Simulation summary

Task: estimate the DFT (r2SCAN) result for the (100) facet of LaRhGe₃ (lanthanum rhodium germanide) [I4mm, No. 107] (8.8 Å thick).
Answer: E_vac − EF 4.11 eV

Q: What does DFT (PBEsol) give for the (110) surface of ZnSnSb2 [I-42d] (4.4 Å film)?
A: The E_vac − E_VBM is 4.81 eV.

Q: What does MACE-MPA-0 (machine-learned potential) give for AlIn₂NP₂ [P3m1, No. 156] (remark: without LO-TO splitting)?
A: The highest phonon wavenumber at q = 0 (without LO–TO splitting) is 496 cm⁻¹.

In experiments on ZrN (Fm-3m), the work function is 3.9 eV.
Task: estimate the DFT (PBEsol) result for the B1 ZrN(110) surface (6.5 Å thick).
Answer: E_vac − EF 3.04 eV

In experiments on Mg (P63/mmc), the mean surface energy is 0.79 J/m².
Task: estimate the EAM (force field) result for the hcp Mg(101̄0) surface (5.5 Å thick).
Answer: γ_surf 0.38 J m-2

When ZrO2 (monoclinic, P21/c) is measured, the formation enthalpy is -1100.6 kJ/mol (298 K).
Task: estimate the r²SCAN+rVV10 result for ZrO₂ (zirconium oxide) [P4₂/nmc, No. 137] (remark: doubtful: it includes the strain energy of another functional's geometry).
Answer: E_form -3.84 eV/atom

Q: What does DFT (r2SCAN) give for half-Heusler NiScSb [F4̄3m, No. 216]?
A: The mean atomic volume is 18.8 A^3/atom.

Task: estimate the DFT (r2SCAN) result for ZnScAlO₄ (zinc scandium aluminum oxide) [Imma, No. 74].
Answer: mean atomic volume 10.6 A^3/atom

Q: What does DFT-LDA give for Bi2O2IBr [Pmn21] (remark: doubtful)?
A: The harmonic mean of the directional hole effective masses is 1.303 m₀.

When CsBr (Pm-3m) is measured, the ionisation energy is 7.29 eV (photoelectric threshold).
Q: What does LDA+SOC give for the CsCl-type CsBr(110) surface (18.0 Å thick)?
A: The E_vac − E_VBM is 5.34 eV.

Q: What does PET-OMat-S (machine-learned potential) give for the (010) facet of Li₃Al₂GaO₆ (lithium aluminum gallium oxide) [C2/m, No. 12] (4.3 Å thick)?
A: The γ_surf is 2.01 J m-2.

Q: What does DFT (r2SCAN) give for the (100) facet of PtNiSi₂ (platinum nickel silicide) [Pmn2₁, No. 31] (3.5 Å thick) (remark: doubtful: it includes the strain energy of another functional's geometry)?
A: The γ_surf is 1.66 J m-2.

Q: What does MACE-MPA-0 (machine-learned potential) give for the (001) facet of naquite (FeSi) (13.3 Å thick)?
A: The γ_surf is 2.08 J m-2.

Task: estimate the DFT (PBEsol) result for CdHgSSe [R3m].
Answer: lattice constant a 4.234 Å and c lattice constant 20.75 Å

Task: estimate the DFT-LDA result for AlTlSSe [R3m, No. 160].
Answer: E_form -0.81 eV/atom

Q: What does MACE-MPA-0 (machine-learned potential) give for TiRuO3 [R3c]?
A: The E_form is -2.08 eV/atom.

Task: estimate the DFT (r2SCAN) result for the (111) facet of Ir-Sn compound IrSn₂ [Fm3̄m, No. 225] (14.7 Å thick) (remark: doubtful: it includes the strain energy of another functional's geometry).
Answer: γ_surf 0.83 J m-2

Q: What does PBE0 give for the (112̄0) facet of ScCdInO₄ (scandium cadmium indium oxide) [R3m, No. 160] (5.1 Å thick)?
A: The theoretical band gap Eg is 3.60 eV.

In experiments on Fe2N (Pbcn), a = 4.437, b = 5.541, c = 4.843 Å (on the paper's own axes). In experiments on Fe2N (phase not stated), the density is 7.08 g/cm³ (X-ray density).
Q: What does DFT (PBE) give for Fe2N [Pbcn]?
A: The lattice constant a is 4.336 Å, the unit cell dimension b is 5.469 Å, the c lattice constant is 4.748 Å, the density is 7.415 g cm⁻³, the mean nearest-neighbor separation is 1.874 Å and the closest atom–atom distance is 1.874 Å.

Task: estimate the PBE0 result for a neutral zinc-site vacancy (site 2 of 2) in ZnTe (zinc telluride) [P6₃mc, No. 186] (calculated in a cell of 32 atoms) (remark: doubtful).
Answer: total spin magnetic moment of the cell 0.500 Bohr magnetons and largest single-site spin moment (m_max) 0.115 Bohr magnetons

Task: estimate the vdW-DF-cx result for a neutral Se vacancy (site 1 of 5) in Sn3SSe5 [P3m1] (36-atom cell, from the pure elements) (remark: doubtful: it includes the strain energy of another functional's geometry).
Answer: E_form 1.33 eV

Q: What does PBE+D3(BJ) give for a sheet of beta-GaS [P63/mmc] (1 layer)?
A: The cleavage energy is 0.29 J m-2.

Q: What does SevenNet-l3i5+D3(BJ) (machine-learned potential) give for chlorine on the sulfur site (site 4 of 5) in Mo₂W₂S₅Se₃ [P3m1, No. 156] (on 1 of 15 sublattice sites)?
A: The substitution energy E_sub is 0.48 eV.

Q: What does PET-OMat-S (machine-learned potential) give for a neutral C vacancy in SiC [Imm2] (under +2.25% of biaxial strain in the (110) plane, 32-atom cell, Si-rich)?
A: The E_form is 3.25 eV.